DFT results

| formula | symmetry | system | measured | functional | remark | result |
|---|---|---|---|---|---|---|
| ordered Ge0.5Sn2.5N4 | #166 | - | - | DFT (PBE) | - | atomic volume 13 A^3/atom |
| LuLaCO | #160 | uniaxial strain ε = -3% along [0001] | - | SevenNet-0 (machine-learned potential) | - | strain energy per atom 5.378 meV/atom; applied uniaxial stress (σ > 0 for tension) -3.216 GPa |
| SnPb2SeTe2 | #8 | - | - | RPBE | - | calculated direct gap Eg,dir 0.342 eV |
| TiHfY2O7 | #8 | (100)-plane biaxial strain: +0.5% | - | DFT (PBE) | - | directional harmonic mean hole mass ⟨1/mh*⟩⁻¹ 1.534 mₑ |
| Al3Rh | #221 | uniaxial [111] strain of +2%, laterally clamped | - | PET-OMat-S (machine-learned potential) | without LO-TO splitting | maximum zone-center phonon frequency (no LO-TO splitting) 352 cm^-1 |
| ordered In0.5Al0.5P | #115 | uniaxial strain ε = +0.5% along [001] | - | PBEsol+D3(BJ) | - | atomic volume 23 A^3/atom |
| LaTeCl | #186 | - | - | PET-MAD-S 1.6+D3(BJ) (machine-learned potential) | - | K0 46 GPa |
| YMn4C4 | P42/nmc | - | - | DFT (PBE) | - | formation energy 0.1 eV per atom |
| Pt2PdFe | #47 | sheared by +0.75% between the [010] and [100] axes | - | DFT (PBEsol) | - | electronic DOS in a window of about ±0.4 eV centered on the Fermi energy 1.006 states/eV per atom; maximum local spin moment 3.223 μB; strain energy per atom 0.300 meV/atom; shearing stress (τ) 0.905 GPa |
| normal spinel Mg2SnO4 | Fd-3m | - | - | r2SCAN meta-GGA | without LO-TO splitting | maximum zone-center phonon frequency (no LO-TO splitting) 729 cm^-1 |
| ordered W0.75Mo0.25O3 | #25 | uniaxial strain ε = +3% along [010] | - | HSE06 hybrid DFT | - | calculated direct gap Eg,dir 1.403 eV |
| RuVO4 | #65 | uniaxial strain ε = -2.4% along [001] | - | r2SCAN meta-GGA | - | DOS at EF 0.512 states/eV per atom |
| Tl2KAsO4 | #121 | - | - | SevenNet-l3i5 (machine-learned potential) | - | lowest zone-center optical phonon frequency (negative if imaginary) 44.96 cm^-1 |
| ordered CaGa0.5In0.5 | #38 | - | - | DFT (PBEsol) | - | atomic volume 27 A^3/atom |
| Ga4B3P7 | #8 | uniaxial [001] strain of +3%, laterally clamped | - | DFT (PBE) | - | directional harmonic mean hole mass ⟨1/mh*⟩⁻¹ 0.273 mₑ; strain energy per atom 10.18 meV/atom; applied uniaxial stress (σ > 0 for tension) 6.491 GPa |
| antifluorite potassium telluride | - | - | - | PET-MAD-S 1.6 (machine-learned potential) | - | G_Hill 6.94 GPa; VRH Young's modulus 17.86 GPa; stiffness matrix element C11 24.46 GPa; stiffness matrix element C12 8.71 GPa; stiffness matrix element C44 6.38 GPa |
| CoSe (cobalt(II) selenide) | #194 | P = 4 GPa | - | DFT (PBEsol) | - | lowest zone-center optical phonon frequency (negative if imaginary) 109.4 cm^-1 |
| ScSb3Se3Te3 | #160 | - | - | rev-vdW-DF2 | - | directional harmonic mean hole mass ⟨1/mh*⟩⁻¹ 0.102 mₑ |
| PtCoGeSi | #31 | - | - | DFT (PBE) | doubtful: it includes the strain energy of another functional's geometry | formation energy -0.4 eV per atom |
| NaI (sodium iodide) | #225 | - | volume = 33.90 Å³/atom (diffraction) | RPBE | - | atomic volume 37 A^3/atom |
| Mg4ZrTiO8 | C2/m | +3% uniaxial strain along [001] | - | DFT (PBEsol) | - | first-shell O bond distance (max.) 2.122 Å; strain averaged over the two transverse directions -0.863 % |
| Ni3Co3Mn2 | #115 | uniaxial strain ε = -1% along [001] | - | DFT (PBE) | - | length of lattice vector a 3.577 Å; unit-cell parameter c 6.914 Å; density ρ 8.687 g/cc; average nearest-neighbor distance 2.477 Å; min. Ni–1NN distance 2.485 Å; first-shell Ni bond distance (max.) 2.529 Å |
| WMg | #65 | (001)-plane biaxial strain: -0.75% | - | DFT (PBEsol) | - | calculated band-gap energy 0.0 eV |
| MoTi3Si4 | #6 | uniaxial strain ε = +3% along [010] | - | DFT (PBE) | - | electronic DOS in a window of about ±0.2 eV centered on the Fermi energy 0.703 states/eV per atom; strain energy per atom 6.535 meV/atom; applied uniaxial stress (σ > 0 for tension) 4.367 GPa |